Simulation summary

| formula | symmetry | system | measured | method | remark | result |
|---|---|---|---|---|---|---|
| GeZrBi2Br2 | - | sheet, on the lattice of HfZrBi2Br2 | - | GGA-PBE | doubtful | N(E) within ~0.2 eV of EF 0.536 states/eV per atom |
| In3NSb2 | P3m1 | - | - | GGA-PBEsol | - | formation energy per atom 0.26 eV atom⁻¹ |
| TiZrHfGeO8 | I-4 | - | - | PET-OMAD-S (machine-learned potential) | - | volume per atom 10.4 Å³/atom |
| L10 CuAu | - | - | a = 2.8, c = 3.67 Å (diffraction); CuAu (tetra-auricupride, P4/mmm): density 15.03 g/cm³ | GGA-PBEsol | - | calculated density 15.22 g/cm3; mean nearest-neighbor separation 2.681 Å; a 2.808 Å; average distance from the Au site to its 12 nearest neighbors 2.723 Å |
| AlCuNiRh | P4mm | - | - | GGA-PBE | doubtful | avg. Fermi velocity vF 2.933 10⁵ m/s |
| GaIn5Sb6 | P-4m2 | - | - | PET-MAD-S 1.6+D3(BJ) (machine-learned potential) | - | GH 22.73 GPa; Hill Young's modulus EH 58.41 GPa; C11 80.02 GPa; C12 19.51 GPa; C13 35.95 GPa; C33 65.00 GPa |
| B2Al5P2As5 | R3m | - | - | GFN1-xTB (tight binding) | without LO-TO splitting | top zone-centre optical mode 601 cm⁻¹ |
| sodium yttrium oxide (NaYO2) | R-3m | - | - | GGA-PBE | - | static εr 15.4 |
| barium hexaboride (BaB6) | Pm-3m | - | Debye temperature 824 K | PET-OMAD-S (machine-learned potential) | - | polycrystalline longitudinal sound velocity 8.866 km/s; speed of sound (shear waves, polycrystal) 5.805 km/s; Debye characteristic temperature from elastic data 852.9 K |
| GeZrO4 | Cmmm | +1% uniaxial strain along [010] | - | rigid-ion Morse (force field) | - | strain energy per atom 1.911 meV atom⁻¹; applied uniaxial stress (σ > 0 for tension) 5.471 GPa |
| Ba4KSb3O | I4/mcm | +2% uniaxial strain along [001] | - | GGA-PBE | - | volume per atom 37.9 Å³/atom |
| ZrTiSe4 | - | sheet | - | GGA-PBE | doubtful | N(E) within ~0.2 eV of EF 0.140 states/eV per atom |
| SnGe2O6 | C2/c | +0.5% biaxial strain in the (001) plane | - | GGA-PBEsol | - | lowest Γ-point phonon frequency excluding acoustic modes (imaginary reported as negative) 57.29 cm⁻¹ |
| SnZn2GeO6 | R3 | +2.4% biaxial strain in the (0001) plane, other dimensions held | - | DFT-LDA | - | mean nearest-neighbor separation 1.957 Å; shortest Ge nearest-neighbour distance 1.898 Å; first-shell Ge bond distance (max.) 1.974 Å |
| Ge3Se2S4 | P-1 | - | - | DFT-LDA | doubtful: it includes the strain energy of another functional's geometry | formation energy per atom -0.29 eV atom⁻¹ |
| ScBSe3 | I-4m2 | +3% biaxial strain in the (001) plane, other dimensions held | - | GGA-PBE | - | strain energy per atom 21.98 meV atom⁻¹; direction-averaged in-plane stress σip (positive for tension) 5.591 GPa |